How well do first-principles methods describe cyanospinel K2Cd(CN)4?

### Volume
| source | value | notes |
|---|---|---|
| experiment | 24.06 Å³/atom | diffraction |
| r2SCAN+D4 | 23.95 Å³/atom | calculated |
| r²SCAN | 24.19 Å³/atom | calculated |
| PBE0 | 24.8 Å³/atom | calculated |
| HSE06 | 24.82 Å³/atom | calculated |
| r2SCANh | 24.19 Å³/atom | calculated |
| GGA-PBEsol | 23.91 Å³/atom | calculated |
| LDA | 22.01 Å³/atom | calculated |
| MS2 | 24.36 Å³/atom | calculated |
| GGA-PBE | 25.23 Å³/atom | calculated |
| revPBE | 27.07 Å³/atom | calculated |
| revPBE+D3 | 25.23 Å³/atom | calculated |
| rVV10 | 23.83 Å³/atom | calculated |
| r2SCAN+D3 | 23.79 Å³/atom | calculated |
| RPBE | 27.2 Å³/atom | calculated |

### Lattice constant a
| source | value | notes |
|---|---|---|
| experiment | 12.87 Å | H1_1 (spinel type), diffraction |
| experiment | 12.84 Å | spinel |
| experiment | 12.866 Å | cubic |
| experiment | 12.8 Å | spinel |
| SCAN | 12.8 Å | calculated |
| r2SCAN0 | 12.86 Å | calculated |
| vdW-DF2 | 13.01 Å | calculated |
| HSE06 | 12.97 Å | calculated |
| BLYP | 13.21 Å | calculated |
| GGA-PBEsol | 12.81 Å | calculated |
| r2SCANh | 12.86 Å | calculated |
| r²SCAN | 12.86 Å | calculated |
| GGA-PBE | 13.04 Å | calculated |
| vdW-DF3-opt2 | 12.77 Å | calculated |
| PBE0 | 12.97 Å | calculated |
| optB88-vdW | 12.79 Å | calculated |
| LDA | 12.46 Å | calculated |
| PBE+D3 | 12.88 Å | calculated |